PBE+D3(BJ) gives a Ta_{Nb} center in NbWS2Te2 in P3m1, no. 156 (11.1% Ta) (remark: doubtful: the cells may differ in a second way, such as a distortion that only some of them made, so their differences needn't come from the stated change) a DOS within ~0.4 eV of EF of 0.418 states/eV per atom.
r2SCAN meta-GGA predicts that the (110) surface of LiBi in P4/mmm (14.1 Å film) has a DOS within ~0.2 eV of EF of 0.411 states/eV per atom.
DFT (PBEsol) gives a Sb_{Mg} center in rutile magnesium fluoride in P42/mnm, no. 136 (1 in 8) a total spin moment per cell of 1 μ_B and a max. atomic spin moment ms of 0.354 μ_B.
DFT (PBEsol) predicts that a neutral v_{N} center (next to 1 Al and 3 Sc) in ordered Sc0.5Al0.5N in P3m1, no. 156 (36-atom cell) has an average displacement of first-nearest-neighbor atoms away from the defect site of -0.066 Å and a largest displacement magnitude among host-lattice atoms of 0.092 Å.
PET-MAD-S 1.6 (machine-learned potential) gives an As_{P} center in GaAlPSb in R3m, no. 160 (1 in 7) a substitution energy of -0.1 eV.
DFT (PBEsol) gives the ordered ZnS0.6Se0.4 (11-20) surface in R3m, no. 160 (7.7 Å film) a γ_surf of 0.4 J m⁻².
HSE06 hybrid DFT gives the chalcostibite copper antimony disulfide (100) surface (12.0 Å film) a theoretical energy gap of 0.9 eV. When bulk CuSbS2 (Pnma) is measured, the band gap is 1.5 eV.
DFT (PBEsol) gives a C_{N} center (site 4 of 4) in alpha-silicon nitride (1 in 16) a theoretical maximum bandgap in the neighbourhood of the Fermi energy of 3.117 eV and a theoretical HOMO-LUMO energy gap ΔEHL of 1.026 eV. In the lab, undoped Si3N4 (P31c) shows an optical gap of 5.6 eV (powder, diffuse reflectance edge).
DFT (PBEsol) predicts that a Se_{As} center in ordered AlP0.5As0.5 in R3m, no. 160 (under +1.5% of biaxial strain in the (0001) plane ({111} on the underlying cubic axes), 1 in 7) has a substitution energy of 0.2 eV.
WC predicts that a Ga_{C} center in SiCO4 in P21, no. 4 (1 in 4) (remark: doubtful: it includes the strain energy of another functional's geometry) has a substitution energy of -1.1 eV.
PET-OMat-S+D3(BJ) (machine-learned potential) gives PbCd5S5Te in Cm, no. 8 a maximum zone-centre vibrational frequency of the computational cell of 306.5 1/cm.
LDA (VWN) gives a neutral v_{Sc} center in ScInAlN3 in P3m1, no. 156 (24-atom cell) (remark: doubtful) a total spin moment per cell of 0.001 μ_B and a max. atomic spin moment ms of 0.000 μ_B.
DFT (PBE) predicts that a Ga_{Si} center (site 3 of 4) in silicon dioxide in C2, no. 5 (12.5% Ga) has a total spin moment per cell of 1 μ_B and a max. atomic spin moment ms of 0.215 μ_B.
r2SCAN meta-GGA gives a slab cut parallel to the (100) plane of ordered Mg0.8Zn0.2O (about 13 Å thick ({211} on the underlying cubic axes)) an EA of 3.9 eV.
r²SCAN+rVV10 gives a 2D sheet of 2H epsilon-gallium(II) selenide (1 layer) an EA of 3.6 eV. Measurements on GaSe (phase not stated) find an electron affinity of 3.35 eV.
r2SCAN meta-GGA gives a S_{N} center in NaLiAsPN4 in I-4, no. 82 (1 in 16) a max. atomic spin moment ms of 0.164 μ_B.
HSE06@PBE gives the magnesium orthostannate (100) surface in Pbam, no. 55 (7.8 Å film) a theoretical energy gap of 3.4 eV.
PW91 gives TiVO4 in Cm, no. 8 a DOS within ~0.4 eV of EF of 0.318 states/eV per atom, a spin polarisation in the vicinity of the Fermi level of 87.14 % and a max. atomic spin moment ms of 1.141 μ_B.
DFT-LDA gives the LuScAlN3 (010) surface in Imm2, no. 44 (6.8 Å film) an IP of 3.9 eV.
r2SCAN meta-GGA predicts that the ordered Si0.5Sn0.5 (100) surface in Imm2, no. 44 (4.2 Å film, hydrogen-capped) has an IP of 5.1 eV.
DFT (PBE) gives the hcp cadmium metal (0001) surface (10.6 Å film) an average nearest-neighbor distance of 3.020 Å, a height difference between the highest and lowest nuclei in the film of 8.502 Å and a shortest interatomic distance of 3.020 Å.
MACE-MPA-0+D3(BJ) (machine-learned potential) predicts that a 2D sheet of β-indium monoselenide (2 layers) has a cleavage energy of 0.3 J m⁻².
DFT (PBE) predicts that the SnGe2 (010) surface in Imm2, no. 44 (12.8 Å film, hydrogen-capped) (remark: doubtful: the gap is so narrow that the bands may be crossed or inverted) has a theoretical minimum direct energy gap of 0.074 eV.
r2SCAN meta-GGA gives a sheet of SnPt2S2Se4 a theoretical energy gap of 1.9 eV.
DFT (PBE) gives NiPdMn2 in I4/mmm, no. 139 (remark: not the ground state) a magnetic moment of 2.2 μB/atom.
DFT-LDA gives the TiIrO4 (100) surface in Cmmm, no. 65 (9.5 Å film) a γ_surf of 1.8 J m⁻².
vdW-DF-cx gives the (110) surface of Ti2GaAl in Pmmm (4.6 Å film) a DOS within ~0.2 eV of EF of 1.596 states/eV per atom.
r²SCAN+rVV10 gives a neutral v_{F} center (site 3 of 3) in RbKAl2F8 in Cmmm, no. 65 (24-atom cell) a total spin moment per cell of 1 μ_B and a max. atomic spin moment ms of 0.026 μ_B.
DFT (PBEsol) gives the NaPtInPb (110) surface in F-43m, no. 216 (4.9 Å film) a DOS within ~0.2 eV of EF of 0.403 states/eV per atom.
DFT (PBEsol) predicts that TiTaGe2Si2 in F222, no. 22 has a volume of 15 Å^3/atom.
DFT (PBEsol) gives GaAl4P2Sb3 in R3m a bulk modulus K of 63 GPa.
DFT (PBEsol) gives a 2D sheet of α-germanium monoselenide in Pnma, no. 62 (3 layers) an EA of 3.7 eV. Experiment gives GeSe (Pnma) an electron affinity of 4.27 eV (ionisation energy less the band gap).